Simulation summary

Compound  Space group  System  Functional  Remark  Result  lab value
ordered K$_{3}$Ta$_{0.5}$Nb$_{0.5}$Se$_{8}$  #5  +2% (001) biaxial strain  HSE06@PBE  -  calculated E$_{g}$^dir 1.825 eV  -
ZrTiSiGe  Pmmm  -  PBEsol  -  formation energy from the elements -0.59 eV/atom  -
CuGaO2  P3m1  -  HSEsol  -  magnetic moment 0.03 μB per atom  -
BaSr2Ti2SnO9  P3m1  -  PBE  -  lattice parameter a 5.686 Å; unit cell dimension c 6.981 Å; ρ 5.700 g/cm³; mean nearest-neighbor separation 2.146 Å; shortest Ba–neighbor distance in the first coordination shell 2.844 Å; maximum first-shell Ba–neighbour separation r$_{max}$ 2.902 Å  -
MnNiC$_{2}$O$_{6}$  #148  -  PBEsol  -  wavenumber of the lowest-lying optical phonon at the Brillouin zone centre (negative if imaginary) 176.0 cm⁻¹  -
Rb$_{4}$HCl$_{3}$  #123  -0.5% (100) biaxial strain  r²SCAN  -  calculated bandgap 3.79 eV  -
ordered Hf$_{0.5}$Zr$_{0.5}$S$_{2}$  #11  -  r²SCAN  -  V/N 20.3 Å³ per atom  -
LaYAl$_{2}$O$_{6}$  #164  -  SevenNet-0 (machine-learned potential)  -  G$_{VRH}$ 50.58 GPa; E$_{VRH}$ 137.1 GPa; c$_{11}$ 180.6 GPa; c$_{12}$ 130.5 GPa; c$_{13}$ 141.5 GPa; c$_{33}$ 256.7 GPa  -
rhombohedral BiFeO3  R3c  at 2 GPa  SCAN  -  calculated bandgap 1.77 eV  -
PbZnSe$_{2}$  #156  -  PET-OMAD-S (machine-learned potential)  -  V/N 29.1 Å³ per atom  -
tetragonal GeBiSbTe4  I-4m2  -  SevenNet-0 (machine-learned potential)  without LO-TO splitting  maximum zone-center phonon frequency (no LO-TO splitting) 103 cm⁻¹  -
spinel CdCr2Se4  Fd-3m  -  PET-OMat-S (machine-learned potential)  -  V/N 22.9 Å³ per atom  volume = 22.12 Å³/atom (diffraction)
SeS  #3  external pressure of 1.5 GPa  PBE+D3(BJ)  -  lattice parameter a 4.816 Å; cell parameter along the b axis 3.931 Å; ρ 4.203 g/cm³; mean nearest-neighbor separation 2.212 Å; maximum first-shell S–neighbour separation r$_{max}$ 2.309 Å; volume change -7.420 %  SeS (phase not stated) at ambient pressure: density = 3.06 g/cm³ (273 K)
Al2GaNAs2  Immm  at 2 GPa  PBEsol  -  lattice parameter a 2.946 Å; cell parameter along the b axis 4.980 Å; unit cell dimension c 11.87 Å; ρ 5.483 g/cm³; mean nearest-neighbor separation 2.286 Å; avg. NN distance at the N site (6 neighbors) 2.165 Å  -
Ba$_{2}$Ti$_{2}$Co$_{2}$As$_{4}$O  #139  +2.4% (001) biaxial strain  CHGNet 0.3.0 (machine-learned potential)  -  V/N 20.5 Å³ per atom  -
ordered Ge$_{0.25}$Si$_{0.75}$  #160  +2.4% (0001) biaxial strain  MACE-MPA-0 (machine-learned potential)  -  strain energy 13.04 meV atom⁻¹; avg. in-plane stress (+ = tension) 3.948 GPa  -
SbVBi$_{2}$I$_{2}$  #187  -  PBE+D3(BJ)  -  average DOS within approximately ±0.2 eV of the Fermi level 0.833 states/eV per atom; spin polarization near the Fermi level -5.53 %; maximum local spin moment 1.931 μ_B  -
TiSeTe  #186  cell parameters taken from MoSeTe  LDA  -  average DOS within approximately ±0.2 eV of the Fermi level 0.878 states/eV per atom  -
ordered Sc$_{3}$Mg$_{0.5}$Cd$_{0.5}$C  #225  -1.5% (001) biaxial strain  optB88-vdW  -  average DOS within approximately ±0.2 eV of the Fermi level 1.282 states/eV per atom  -
GeWO$_{5}$  #107  -  PBEsol  -  V/N 16.2 Å³ per atom  -
Cu2ZnSnO4  P-3m1  -1.5% biaxial strain in the (0001) plane  PBEsol  -  lattice parameter a 3.184 Å; unit cell dimension c 11.60 Å; ρ 6.114 g/cm³; mean nearest-neighbor separation 1.894 Å; shortest Zn–neighbor distance in the first coordination shell 2.092 Å; maximum first-shell Zn–neighbour separation r$_{max}$ 2.092 Å  -
Cd2AsCl  P-6m2  -  PET-OMat-S (machine-learned potential)  -  V/N 25.1 Å³ per atom  -
fcc Nb  -  -  PBE  -  V/N 18.7 Å³ per atom  Nb (Im-3m): volume = 17.98 Å³/atom (diffraction)
KHF$_{2}$  #140  under uniaxial strain of +1.5% in the [100] direction, other dimensions fixed  LDA  -  effective mass of electrons 0.55 m_e  -